Calculated properties

Cd2SSe (P3m1), on the lattice of Hg2SSe by r2SCAN -> shear modulus (Hill average) 16.78 GPa, Young's modulus (Hill average) 45.19 GPa, elastic constant C11 72.94 GPa, elastic constant C12 40.24 GPa, elastic constant C13 33.42 GPa
PdMg4 (Ccce) by r2SCAN+rVV10 -> density of states within about 0.2 eV of the Fermi level 0.368 states/eV per atom
Ca2MnFeSi2 (P-4m2) by PBE -> density of states within about 0.2 eV of the Fermi level 0.574 states/eV per atom, spin polarisation near the Fermi level -16.02 %, largest spin moment on one atom 2.054 μB
W2NbMoGe2Si6 (Pm), +2% biaxial strain in the (001) plane, other dimensions held by r2SCAN+rVV10 -> density of states within about 0.4 eV of the Fermi level 0.224 states/eV per atom
Tl2Na2PBr (P4mm), on the lattice of Cs2Na2PBr by GW (G0W0 from PBE) -> theoretical smallest direct gap 0.911 eV
CdNiO2 (R-3m) by LDA -> net moment 0.49 μB/atom
Fe2Pt2PdNi3 (Pmm2), -3% uniaxial strain along [001] by vdW-DF-cx -> net moment 1.15 μB/atom
InP, -0.5% biaxial strain in the (001) plane by PET-OMAD-S+D3(BJ) (machine-learned potential) (remark: without LO-TO splitting) -> top optical phonon 310 cm-1; vs experiment: unstrained InP (zinc blende (B3), F-43m): highest zone-centre phonon 306.9 cm⁻¹ (confocal micro-Raman)
CdZnS2 (P-4m2), on the lattice of CdZnSe2 by HSE06 -> theoretical band gap 2.32 eV
PbSiO3 (Pm-3m) by PBEsol -> Poisson's ratio (Hill average) 0.253, longitudinal speed of sound in a polycrystal 6.534 km/s, transverse speed of sound in a polycrystal 3.760 km/s, elastic Debye temperature 572.5 K
ordered Zr0.5Ti0.5O2 (P-4m2) by PBE -> theoretical smallest direct gap 2.475 eV; vs experiment: Zr0.5Ti0.5O2 (alloy, Pbcn): band gap 3.65 eV (diffuse reflectance at room temperature)
BaSrHf2O6 (Fm-3m) by PET-OMAD-S+D3(BJ) (machine-learned potential) -> energy relative to the P4/mmm order with 33% unlike pairs 3.522 meV/atom